SrGeO₃ (strontium germanate) (space group P1̄) by r²SCAN+rVV10 -> volume per atom 16.0 Å3/atom; vs experiment: SrGeO3 (C2/c): volume 15.91 Å³/atom (293 K, diffraction)